r²SCAN+rVV10 run on MnCr2Se4 [Fd-3m, cubic] finished: maximum magnetic moment on an individual atom = 4.21 Bohr magnetons, saturation magnetization = 0.86 T, E(lowest non-FM order) − E(FM) = 35 meV per magnetic atom
DFT (r2SCAN) run on Ba2CoH5 [I4mm, tetragonal] finished: maximum magnetic moment on an individual atom = 0.57 Bohr magnetons, saturation magnetization = 0.00 T, E(lowest non-FM order) − E(FM) = -18 meV per magnetic atom
r²SCAN+rVV10 run on Eu2MgH2O2 [I4/mmm] finished: maximum magnetic moment on an individual atom = 6.64 Bohr magnetons, saturation magnetization = 1.70 T, E(lowest non-FM order) − E(FM) = 8 meV per magnetic atom
r²SCAN+U run on Ac2AlTiO6 [R-3, rhombohedral] (remark: the magnetic order is undecided) finished: maximum magnetic moment on an individual atom = 0.69 Bohr magnetons, saturation magnetization = 0.09 T, E(lowest non-FM order) − E(FM) = -0.2 meV per magnetic atom
DFT (r2SCAN) run on BaFeBr4 [P-421c, tetragonal] (remark: the magnetic order is undecided) finished: maximum magnetic moment on an individual atom = 3.44 Bohr magnetons, saturation magnetization = 0.00 T, E(lowest non-FM order) − E(FM) = 0.0 meV per magnetic atom
r²SCAN+rVV10 run on Li2V3F8 [R-3m, rhombohedral] finished: maximum magnetic moment on an individual atom = 2.22 Bohr magnetons, saturation magnetization = 0.00 T, E(lowest non-FM order) − E(FM) = -58 meV per magnetic atom
DFT (r2SCAN) run on CePt4Al4 [I4/m] (remark: the magnetic order is undecided) finished: maximum magnetic moment on an individual atom = 1.06 Bohr magnetons, saturation magnetization = 0.00 T, absolute value of the spin polarization at E_F = 0.0 %, E(lowest non-FM order) − E(FM) = -1 meV per magnetic atom
DFT (r2SCAN) run on Cu4Mn5F18 [P1, triclinic] finished: maximum magnetic moment on an individual atom = 4.10 Bohr magnetons, saturation magnetization = 0.75 T, E(lowest non-FM order) − E(FM) = -42 meV per magnetic atom
DFT (r2SCAN) run on ThFe4Al8 [I4/mmm, tetragonal] finished: maximum magnetic moment on an individual atom = 2.13 Bohr magnetons, saturation magnetization = 0.00 T, absolute value of the spin polarization at E_F = 0.0 %, E(lowest non-FM order) − E(FM) = -20 meV per magnetic atom; vs measured: ordered moment 1 μB (powder, for Fe, 1.5 K, neutron diffraction)
DFT (r2SCAN) run on Zr3Ta5V16 [P3m1, trigonal] (remark: the magnetic order is undecided) finished: maximum magnetic moment on an individual atom = 0.62 Bohr magnetons, saturation magnetization = 0.01 T, absolute value of the spin polarization at E_F = 5 %, E(lowest non-FM order) − E(FM) = 0.0 meV per magnetic atom
DFT (r2SCAN) run on La2GaGe2 [Immm, orthorhombic] finished: maximum magnetic moment on an individual atom = 0.06 Bohr magnetons, saturation magnetization = 0.03 T, absolute value of the spin polarization at E_F = 20 %, E(lowest non-FM order) − E(FM) = 1 meV per magnetic atom
r²SCAN+U run on ZnVF4 [Cmmm, orthorhombic] finished: maximum magnetic moment on an individual atom = 2.28 Bohr magnetons, saturation magnetization = 0.00 T, E(lowest non-FM order) − E(FM) = -15 meV per magnetic atom
DFT (r2SCAN) run on UPtAs [P63/mmc, hexagonal] (remark: the magnetic order is undecided) finished: maximum magnetic moment on an individual atom = 2.57 Bohr magnetons, saturation magnetization = 0.00 T, absolute value of the spin polarization at E_F = 0.0 %, E(lowest non-FM order) − E(FM) = -1 meV per magnetic atom
DFT (r2SCAN) run on Ba2La2Cu2ZnSiO10 [Aea2, orthorhombic] finished: maximum magnetic moment on an individual atom = 0.53 Bohr magnetons, saturation magnetization = 0.00 T, E(lowest non-FM order) − E(FM) = -121 meV per magnetic atom
hybrid DFT (HSE06) run on CaMn2Sb2 [P-3m1] finished: maximum magnetic moment on an individual atom = 4.47 Bohr magnetons, saturation magnetization = 0.00 T; vs measured: ordered moment 2.8 μB (trigonal CaAl2Si2-type, for Mn, neutron diffraction)
r²SCAN+rVV10 run on ThTiPO [P4/nmm, tetragonal] finished: maximum magnetic moment on an individual atom = 0.47 Bohr magnetons, saturation magnetization = 0.00 T, absolute value of the spin polarization at E_F = 0.0 %, E(lowest non-FM order) − E(FM) = -8 meV per magnetic atom